DFT results

HSE predicts that ordered CaGeAs1.5P0.5 (C2, #5) has a formation energy of -0.56 eV per atom.
band alignment in G0W0 (on r2SCAN's bands) predicts that GaAs(110) has an ionisation energy by G0W0 of 5.73 eV and an electron affinity by G0W0 of 4.18 eV. As measured, the (110) surface of GaAs (F-43m) has an ionisation energy of 5.47 eV ((110) face) and an electron affinity of 4.07 eV (single crystal, (110) face, photoelectric threshold minus gap).
r2SCAN+rVV10 gives NaVO2F2(001) (P2_1, #4) an ionization potential of 7.57 eV.
r2SCAN+rVV10 gives BeSiAs2 (Pna21) a volume of 18.8 Å³ per atom.